Calculated properties

Q: What does PBE+D3(BJ) give for Ga2In2SSe3 (P3m1) (-2.4% (0001) biaxial strain)?
A: The cell length a is 3.758 angstrom, the cell parameter along the c axis is 16.48 angstrom, the ρ is 5.255 g cm⁻³, the average nearest-neighbor distance is 2.516 angstrom, the min. S–1NN distance is 2.394 angstrom and the longest S–neighbour distance in the first coordination sphere is 2.394 angstrom.

Q: What does DFT-PBE give for WSiC2 (P63mc) (ε_[0001] = -3%, uniaxial)?
A: The cell length a is 3.131 angstrom, the cell parameter along the c axis is 10.95 angstrom, the ρ is 8.434 g cm⁻³, the average nearest-neighbor distance is 1.930 angstrom, the min. Si–1NN distance is 1.883 angstrom and the longest Si–neighbour distance in the first coordination sphere is 1.919 angstrom.

Task: estimate the DFT-PBEsol result for Al5Ni2 (I4/mmm) (ε_[110] = +1.2%, uniaxial).
Answer: cell length a 2.828 angstrom, cell parameter along the c axis 24.10 angstrom, ρ 4.348 g cm⁻³, average nearest-neighbor distance 2.565 angstrom, min. Al–1NN distance 2.448 angstrom and longest Al–neighbour distance in the first coordination sphere 2.906 angstrom

Q: What does DFT-PBEsol give for fluorite-type CoSi2 (Fm-3m) (-0.5% uniaxial strain along [111])?
A: The cell length a is 5.309 angstrom, the ρ is 5.110 g cm⁻³, the average nearest-neighbor distance is 2.295 angstrom, the min. Co–1NN distance is 2.295 angstrom, the longest Co–neighbour distance in the first coordination sphere is 2.300 angstrom and the strain averaged over the two transverse directions is 0.137 %.
In experiments on unstrained CoSi2 (cubic, Fm-3m), a = 5.364 Å and the density is 4.95 g/cm³.

Q: What does DFT-PBEsol give for Ga3As2Sb (F222) (I-4m2 order)?
A: The cell length a is 5.816 angstrom, the lattice parameter b is 5.817 angstrom, the cell parameter along the c axis is 17.44 angstrom, the ρ is 5.413 g cm⁻³ and the average nearest-neighbor distance is 2.499 angstrom.

Q: What does DFT-PBE give for hafnium titanate (HfTiO4) (P2/c) (ε_[001] = +1%, uniaxial)?
A: The cell length a is 4.750 angstrom, the lattice parameter b is 5.612 angstrom, the cell parameter along the c axis is 5.131 angstrom, the ρ is 7.056 g cm⁻³, the average nearest-neighbor distance is 1.948 angstrom and the min. Ti–1NN distance is 1.902 angstrom.
Measurements on unstrained HfTiO4 (Pbcn) find a density of 7.21 g/cm³.

Task: estimate the DFT-PBE result for TaBiCs4Cl12 (R-3m).
Answer: cell length a 7.774 angstrom, ρ 3.323 g cm⁻³, average nearest-neighbor distance 2.770 angstrom, min. Ta–1NN distance 2.375 angstrom and longest Ta–neighbour distance in the first coordination sphere 2.375 angstrom

Task: estimate the DFT-PBE result for HgCdO2 (P4/mmm) (+0.8% (001) biaxial strain).
Answer: cell length a 3.464 angstrom, cell parameter along the c axis 4.778 angstrom, ρ 9.991 g cm⁻³, average nearest-neighbor distance 2.389 angstrom, min. O–1NN distance 2.389 angstrom and longest O–neighbour distance in the first coordination sphere 2.449 angstrom

Q: What does DFT-PBEsol give for Si5C3Ge2 (R3m) (-0.5% (0001) biaxial strain)?
A: The cell length a is 3.226 angstrom, the cell parameter along the c axis is 44.64 angstrom, the ρ is 3.984 g cm⁻³, the average nearest-neighbor distance is 1.989 angstrom, the min. Ge–1NN distance is 2.306 angstrom and the longest Ge–neighbour distance in the first coordination sphere is 2.403 angstrom.

Task: estimate the DFT-PBEsol result for scandium aluminate perovskite (-1.5% (010) biaxial strain).
Answer: cell length a 5.147 angstrom, lattice parameter b 7.317 angstrom, cell parameter along the c axis 4.851 angstrom, ρ 4.360 g cm⁻³, average nearest-neighbor distance 1.914 angstrom and min. O–1NN distance 1.864 angstrom
Experimentally, ScAlO3 (Pnma) has a = 5.232, b = 7.204, c = 4.937 Å (diffraction, on the paper's own axes). Experimentally, unstrained ScAlO3 (perovskite, Pnma) has a density of 4.28 g/cm³.

Q: What does DFT-r2SCAN give for hexagonal LiZnSb (P63mc)?
A: The cell length a is 4.418 angstrom, the cell parameter along the c axis is 7.167 angstrom, the ρ is 5.319 g cm⁻³, the average nearest-neighbor distance is 2.732 angstrom, the min. Sb–1NN distance is 2.687 angstrom and the longest Sb–neighbour distance in the first coordination sphere is 3.271 angstrom.
In the lab, it shows a = 4.431, c = 7.157 Å (GaGeLi type, diffractometer) and a density of 5.222 g/cm³ (GaGeLi type).

Q: What does DFT-PBE give for Ga2InAlSb4 (Pm) (+1.6% (001) biaxial strain)?
A: The cell length a is 6.415 angstrom and the lattice parameter b is 4.541 angstrom.

Q: What does DFT-PBEsol give for Cd3HgTe4 (P3m1)?
A: The cell length a is 4.591 angstrom, the cell parameter along the c axis is 30.10 angstrom, the ρ is 6.336 g cm⁻³ and the average nearest-neighbor distance is 2.814 angstrom.

Task: estimate the PBE+D3(BJ) result for WMoSe4 (P-6m2).
Answer: cell length a 3.279 angstrom, cell parameter along the c axis 12.76 angstrom, ρ 8.325 g cm⁻³, average nearest-neighbor distance 2.532 angstrom, min. Se–1NN distance 2.528 angstrom and longest Se–neighbour distance in the first coordination sphere 2.536 angstrom

Task: estimate the DFT-PBE result for T′-phase praseodymium cuprate (at 7.5 GPa).
Answer: cell length a 3.916 angstrom, cell parameter along the c axis 11.65 angstrom, ρ 7.611 g cm⁻³, average nearest-neighbor distance 2.161 angstrom, min. Pr–1NN distance 2.313 angstrom and longest Pr–neighbour distance in the first coordination sphere 2.581 angstrom
Experiment gives Pr2CuO4 (I4/mmm) at ambient pressure a = 3.962, c = 12.214 Å (diffraction).

Task: estimate the rev-vdW-DF2 result for W2Mo2STe7 (Pm) (+2% uniaxial strain along [100]).
Answer: cell length a 6.156 angstrom, lattice parameter b 3.477 angstrom, cell parameter along the c axis 13.94 angstrom, ρ 8.262 g cm⁻³, average nearest-neighbor distance 2.656 angstrom and min. S–1NN distance 2.419 angstrom

Task: estimate the DFT-r2SCAN result for ZrHf5N6 (P2/m).
Answer: cell length a 5.544 angstrom, lattice parameter b 3.196 angstrom, cell parameter along the c axis 7.842 angstrom, ρ 12.76 g cm⁻³, average nearest-neighbor distance 2.244 angstrom and β (conventional cell) 90.02 °

Task: estimate the DFT (LDA) result for BiAgO2 (P4mm).
Answer: cell length a 3.995 angstrom, cell parameter along the c axis 3.603 angstrom, ρ 10.07 g cm⁻³, average nearest-neighbor distance 2.256 angstrom and smallest separation between any bismuth atom and another atom 2.249 angstrom

Q: What does PBE+D3(BJ) give for titanium disulfide (TiS2) (P-3m1) (-3% (0001) biaxial strain)?
A: The cell length a is 3.256 angstrom, the cell parameter along the c axis is 5.580 angstrom, the ρ is 3.629 g cm⁻³, the average nearest-neighbor distance is 2.387 angstrom, the min. S–1NN distance is 2.387 angstrom and the longest S–neighbour distance in the first coordination sphere is 2.387 angstrom.
In the lab, unstrained TiS2 (P-3m1) shows a = 3.412, c = 5.695 Å. In the lab, unstrained TiS2 (hexagonal, P-3m1) shows a density of 3.22 g/cm³.

Q: What does PBE+D3(BJ) give for Hf3S4Se2 (P-3m1) (+1% (0001) biaxial strain)?
A: The cell length a is 3.674 angstrom, the cell parameter along the c axis is 17.53 angstrom, the ρ is 6.661 g cm⁻³, the average nearest-neighbor distance is 2.587 angstrom, the min. Se–1NN distance is 2.657 angstrom and the longest Se–neighbour distance in the first coordination sphere is 2.657 angstrom.

Task: estimate the DFT-r2SCAN result for SnGe4Si7 (Cm) (ε_[010] = +1.5%, uniaxial).
Answer: cell length a 20.51 angstrom, lattice parameter b 4.020 angstrom, cell parameter along the c axis 6.845 angstrom, ρ 3.775 g cm⁻³, average nearest-neighbor distance 2.393 angstrom and min. Si–1NN distance 2.335 angstrom

Q: What does DFT-PBEsol give for Al2ScGaO6 (R3)?
A: The cell length a is 4.979 angstrom, the cell parameter along the c axis is 13.24 angstrom, the ρ is 4.637 g cm⁻³, the average nearest-neighbor distance is 1.899 angstrom, the min. Al–1NN distance is 1.866 angstrom and the longest Al–neighbour distance in the first coordination sphere is 1.983 angstrom.

Q: What does DFT-PBE give for Al2InScN4 (P3m1)?
A: The cell length a is 3.332 angstrom, the cell parameter along the c axis is 10.76 angstrom, the ρ is 4.328 g cm⁻³, the average nearest-neighbor distance is 1.961 angstrom, the min. In–1NN distance is 2.104 angstrom and the longest In–neighbour distance in the first coordination sphere is 2.224 angstrom.

Task: estimate the DFT-PBEsol result for ZnGe4S5 (I4/mmm) (at 2 GPa).
Answer: cell length a 3.716 angstrom, cell parameter along the c axis 25.97 angstrom, ρ 4.781 g cm⁻³, average nearest-neighbor distance 2.518 angstrom, min. Ge–1NN distance 2.503 angstrom and longest Ge–neighbour distance in the first coordination sphere 2.764 angstrom

Q: What does rev-vdW-DF2 give for Ge2VSbTe5 (P3m1) (-0.8% (0001) biaxial strain)?
A: The cell length a is 4.127 angstrom, the cell parameter along the c axis is 16.79 angstrom, the ρ is 6.410 g cm⁻³, the average nearest-neighbor distance is 2.867 angstrom, the min. Te–1NN distance is 2.757 angstrom and the longest Te–neighbour distance in the first coordination sphere is 3.082 angstrom.

Task: estimate the DFT-PBEsol result for VNb4ZrN6 (P3m1).
Answer: cell length a 3.088 angstrom, cell parameter along the c axis 15.04 angstrom, ρ 7.989 g cm⁻³, average nearest-neighbor distance 2.164 angstrom, min. Nb–1NN distance 2.181 angstrom and longest Nb–neighbour distance in the first coordination sphere 2.200 angstrom

Task: estimate the DFT-PBEsol result for Rb2AgSbI6 (P4/mmm).
Answer: cell length a 5.888 angstrom, cell parameter along the c axis 12.00 angstrom, ρ 4.638 g cm⁻³ and average nearest-neighbor distance 3.128 angstrom

Q: What does DFT-PBEsol give for V2YLaO6 (P-3m1) (nonmagnetic calculation)?
A: The cell length a is 3.536 angstrom, the cell parameter along the c axis is 11.83 angstrom, the ρ is 5.519 g cm⁻³ and the average nearest-neighbor distance is 2.009 angstrom.

Task: estimate the DFT-PBE result for W3GeSi5 (Imm2) (+0.8% (001) biaxial strain).
Answer: cell length a 3.275 angstrom, lattice parameter b 9.836 angstrom, cell parameter along the c axis 7.909 angstrom, ρ 9.967 g cm⁻³, average nearest-neighbor distance 2.601 angstrom and min. Ge–1NN distance 2.639 angstrom

Q: What does PBE+U give for OsCoLiO4 (P4122)?
A: The cell length a is 6.022 angstrom and the cell parameter along the c axis is 8.477 angstrom.

Task: estimate the DFT-PBE result for TaSi2C3 (P3m1).
Answer: cell length a 3.173 angstrom, cell parameter along the c axis 16.23 angstrom, ρ 6.411 g cm⁻³, average nearest-neighbor distance 1.942 angstrom, min. Si–1NN distance 1.907 angstrom and longest Si–neighbour distance in the first coordination sphere 1.952 angstrom

Task: estimate the DFT-PBE result for Ti3GeO8 (Cmmm) (+2.4% (010) biaxial strain).
Answer: cell length a 6.664 angstrom, lattice parameter b 6.468 angstrom, cell parameter along the c axis 6.058 angstrom, ρ 4.378 g cm⁻³, average nearest-neighbor distance 1.963 angstrom and min. Ge–1NN distance 1.924 angstrom